* Cu7GeSi (space group P3m1, trigonal): PET-OMat-S (machine-learned potential) formation energy 0.0 eV/atom
* Zr2VRu3Si3 (space group Amm2, orthorhombic): DFT-PBE formation energy -0.8 eV/atom
* In4AlP3Sb2 (space group Cm): DFT-PBE (remark: doubtful: it includes the strain energy of another functional's geometry) formation energy -0.2 eV/atom
* alpha-cristobalite SiO2 (space group P41212): RPBE (remark: doubtful: it includes the strain energy of another functional's geometry) formation energy -2.7 eV/atom; vs experiment: formation enthalpy -908.3 kJ/mol (298 K)
* Zr2WHfSi4 (space group Pm, monoclinic): SCAN formation energy -0.6 eV/atom
* Ni2In-type Mn2Sn (space group P63/mmc, hexagonal): DFT-PBEsol formation energy 0.2 eV/atom
* MoCoSi (space group F-43m, cubic): DFT (LDA) formation energy -0.3 eV/atom
* Pb3ZrHf2O9 (space group Cm): DFT-PBEsol formation energy -2.6 eV/atom